DFT results

GGA-PBEsol run on Cu2GeSe3TeZn (Cm) finished: V/N = 23 Å3/atom
GGA-PBEsol run on B2Fe2Ni (P2/m) finished: V/N = 8 Å3/atom
PET-OMAD-S (machine-learned potential) run on Al3MoRh2 (P4/mmm) finished: V/N = 14 Å3/atom
HISS+SOC run on AuH5Rb2 (I4mm), +3.6% biaxial strain in the (001) plane finished: V/N = 21 Å3/atom
DFT-LDA run on rock-salt ZnO (Fm-3m) finished: V/N = 9 Å3/atom [expt.: ZnO (P63mc): volume = 11.90 Å³/atom (298 K, diffraction)]
GGA-PBEsol run on FeB-type hafnium monosilicide (Pnma) finished: V/N = 17 Å3/atom [expt.: volume = 16.97 Å³/atom (diffraction)]
SCAN run on Cd5SSe4 (I4/mmm) finished: V/N = 22 Å3/atom
GGA-PBEsol run on Ga2MgSc (P4/mmm) finished: V/N = 18 Å3/atom
rVV10 run on PbPtS6Zr (P3m1) finished: V/N = 22 Å3/atom
r²SCAN run on AgIn2NiBiSb (C2), at 4 GPa finished: V/N = 21 Å3/atom
PET-MAD-S 1.6 (machine-learned potential) run on Sc5Y3N8 (P4mm) finished: V/N = 13 Å3/atom
GGA-PBEsol run on Mg2O3Zn (P4/nmm), -1.5% uniaxial strain along [100] finished: V/N = 9 Å3/atom
MS2 run on fcc elemental rhodium finished: V/N = 14 Å3/atom [expt.: volume = 13.75 Å³/atom (diffraction)]
MACE-MPA-0 (machine-learned potential) run on CdSeTe3Zn3 (Pmm2) finished: V/N = 30 Å3/atom
GGA-PBEsol run on Al3LaPt4 (R-3m), +1.5% biaxial strain in the (11-20) plane finished: V/N = 18 Å3/atom
r2SCAN+D4 run on FH2KNa2 (Amm2) finished: V/N = 16 Å3/atom
r²SCAN run on trisilver arsenate (Ag3AsO4) (P-43n) finished: V/N = 14 Å3/atom [expt.: volume = 14.31 Å³/atom (diffraction)]
HSE run on CdPbS2 (P4/mmm) finished: V/N = 24 Å3/atom
HSE run on CRhV2 (R3m) finished: V/N = 11 Å3/atom
GGA-PBEsol run on Sc2Zr2Cu (I4/mmm) finished: V/N = 20 Å3/atom
r²SCAN run on digallium trisulfide (Ga2S3) (Pbcn) finished: V/N = 18 Å3/atom [expt.: Ga2S3 (Cc): volume = 21.34 Å³/atom (294 K, diffraction)]
PET-OMAD-S (machine-learned potential) run on SSe2Te3Zn6 (P3m1) finished: V/N = 25 Å3/atom
PET-OMAD-S (machine-learned potential) run on diindium pentatelluride (In2Te5) (I4/m) finished: V/N = 33 Å3/atom [expt.: In2Te5 (C2/c): volume = 35.19 Å³/atom (diffraction)]
GGA-PBEsol run on AsC2Hf4Sb (P-6m2) finished: V/N = 16 Å3/atom